First-principles data

RS-DDH run on C6H2B2Cl2O4 (P-1, triclinic) finished: calculated band gap = 6.0 eV
PBEsol run on Ti4IrZn3 (Pmmm, orthorhombic) finished: calculated band gap = 0.0 eV
LAK run on PbHg4S3Se2 (I4mm, tetragonal) finished: calculated band gap = 0.0 eV
HSE06 run on tantalum phosphide (P6_3mc, hexagonal) finished: calculated band gap = 0.0 eV [experiment: TaP (I41md): band gap 0 eV (metallic, no gap)]
B1WC run on selenium dioxide (P2_12_12_1, orthorhombic), +3.6% shear strain between [100] and [001] finished: calculated band gap = 4.7 eV
evGW0@r2SCAN run on Sr2SBr2 (R-3m, rhombohedral) finished: calculated band gap = 6.0 eV
v2-sregTM run on 1T''-vanadium ditelluride (C2/m, monoclinic) finished: calculated band gap = 0.0 eV
BEEF-vdW run on Mg3Y3Au2Cu (P-62m, hexagonal), -1.2% biaxial strain in the (11-20) plane finished: calculated band gap = 0.0 eV
r2SCAN+D4+SOC run on carbon ditelluride (Pnma, orthorhombic) finished: calculated band gap = 1.1 eV
PBEsol run on YAlGeO5 (Pbam, orthorhombic), +1.12% shear strain between [100] and [001] finished: calculated band gap = 4.0 eV
PBEsol run on ordered Zn0.375Hg0.625Se0.5Te0.5 (Cm, monoclinic), P1 order with 58% unlike pairs finished: calculated band gap = 0.0 eV
PBEsol run on Ta3Pd2 (I4/mmm), +1.5% biaxial strain in the (100) plane finished: calculated band gap = 0.0 eV